First-principles data

1. Cd4HgS5 (Cm, no. 8): PBEsol mean distance from the S site to its 4 nearest neighbours 2.531 Å
2. eta-AuSn4 (Ccce, no. 68), +1% (001) biaxial strain: PBEsol density of states within about 0.2 eV of the Fermi level 0.448 states/eV per atom, energy relative to the unstrained cell 1.353 meV/atom, mean in-plane stress, positive in tension 0.918 GPa
3. AlGa3N4 (P3m1, no. 156): AM05 hole mass (harmonic mean over directions) 0.524 m_e
4. Sr3AsSb (Pm-3m, no. 221), at 1.5 gigapascals: BLYP calculated smallest direct gap 0.223 eV
5. RuFe2Pd (P4/mmm, no. 123), at 4 gigapascals: r²SCAN (remark: doubtful) volume 13 Å³ per atom
6. rock-salt CaTe (Fm-3m, no. 225): GW (G0W0@PBE) calculated smallest direct gap 3.911 eV
7. PbIn2ZrO6 (R32, no. 155), at 1.5 gigapascals: HSE06@PBE calculated band gap 3.3 eV
8. beta-NiZn (Pm-3m, no. 221), uniaxial ε_[001] = -3.6%, ε⊥ = 0: r²SCAN (remark: doubtful) energy relative to the unstrained cell 8.678 meV/atom
9. Zn3SSeTe (P3m1), +3% biaxial strain in the (11-20) plane: PBE energy relative to the unstrained cell 12.82 meV/atom, mean in-plane stress, positive in tension 2.885 GPa
10. Ge3Sb4 (P63/m, no. 176): PET-OMat-S (machine-learned potential) volume 34 Å³ per atom
11. B1 KF, +2.4% (111) biaxial strain: PBE0 calculated band gap 8.6 eV [experiment: unstrained KF (Fm-3m): band gap = 10.8 eV]
12. MgZn2O3 (P3m1, no. 156), +0.75% (0001) biaxial strain: vdW-DF-cx volume 12 Å³ per atom